DFT results

Formula & Symmetry & Case & measured & Functional & Calculated smallest direct gap [eV] \\
\hline
scheelite-type sodium lanthanum double tungstate & I-4 & - & NaLaW2O8 (I41/a): optical gap 4.07 eV (powder, UV absorption spectroscopy) & r²SCAN & 4.580 \\
tetragonal KBiAlTaO6 & P4mm & - & - & HSE06@PBE & 4.645 \\
α-trisilicon tetranitride & - & under biaxial strain of -1.5% in the (11-20) plane & unstrained Si3N4 (P31c): optical gap 5.6 eV (powder, diffuse reflectance edge) & GFN1-xTB (tight binding) & 4.721 \\
orthorhombic GaAl2BP4 & Pmm2 & - & - & HSE & 1.546 \\
cubic BaClI & F-43m & - & - & GGA-PBEsol & 4.386 \\
trigonal InAlP2 & P3m1 & under biaxial strain of +0.5% in the (0001) plane & Al0.5In0.5P (alloy, F-43m): smallest direct gap 2.69 eV (film, 5 K) & GGA-PBE & 1.274 \\
InGa2P3 & Cm & +1.5% uniaxial strain along [100] & - & HSE06@PBE & 1.914 \\
dibismuth tritelluride & - & nanosheet & - & HSE & 1.827 \\
monoclinic GaAl3N4 & Cm & under biaxial strain of +0.5% in the (001) plane & Al0.75Ga0.25N (alloy, wurtzite, P63mc): band gap 5.25 eV (film, 300 K, deep-UV photoluminescence) & HSE06@PBE & 4.789 \\
trigonal Ga3P2As & P3m1 & - & - & HSE & 2.141 \\
GaVC2 & P63mc & - & - & GGA-PBEsol & 0.783 \\
monoclinic HfSi3O8 & C2/m & - & - & HSE06@PBE & 5.446 \\
In3Ga3S2Se4 & - & nanosheet & - & HSE06@PBE & 2.696 \\
rhombohedral CdTiAs2 & R3m & - & - & HSE & 1.347 \\
rhombohedral Cs4InNbBr12 & R-3m & uniaxial strain ε = -0.8% along [11-20] & - & HSE06@PBE & 2.028 \\
LiScF4 & R-3m & - & - & HSEsol & 8.323 \\
zinc-blende hafnium(IV) carbide & - & - & - & TPSS & 0.287 \\
tetragonal KO4Br & I4_1/a & - & - & HSE06@PBE & 5.194 \\
trigonal Pb3HfZr2O9 & P3m1 & - & - & HSE06@PBE & 4.111 \\
MgZn4S5 & I-4 & - & - & HSE06@PBE & 3.525 \\
hexagonal WSeTe & P6_3mc & - & - & GW (G0W0@PBE) & 1.634 \\
aluminium nitride & - & applied [0001]–[1-100] shear of +0.75% & unstrained AlN (2H, P63mc): band gap 6.2 eV (direct) & r²SCAN & 4.666 \\
tetragonal Ba2TiSnO6 & P4/mmm & under biaxial strain of +0.8% in the (001) plane & - & r²SCAN & 3.222 \\
tetragonal Li2PbSb2O7 & I4/mmm & - & - & GGA-PBEsol & 1.109 \\
rhombohedral In2AlGaO6 & R3 & under biaxial strain of -3% in the (0001) plane, other dimensions fixed & - & GGA-PBE & 2.364 \\
orthorhombic ZnSn2O5 & Cmcm & - & - & GGA-PBEsol & 1.110 \\
orthorhombic GeSi2O6 & C222 & - & - & HSE06@PBE & 6.605 \\
orthorhombic SrPbHfTiO6 & Pmm2 & uniaxial strain ε = -2.4% along [100] & - & LDA & 2.749 \\
trigonal Ga4Se3S & P3m1 & - & - & PBEsol0 & 2.258 \\
cubic Rb2ScAgBr6 & Fm-3m & under biaxial strain of +4.5% in the (111) plane, other dimensions fixed & - & HSE & 4.099 \\
anhydrite (anhydrous calcium sulfate) & Cmcm & uniaxial strain ε = -1.6% along [100] & - & mBJ & 8.359 \\
rhombohedral Lu4Y2O9 & R3 & - & - & GGA-PBE & 4.194 \\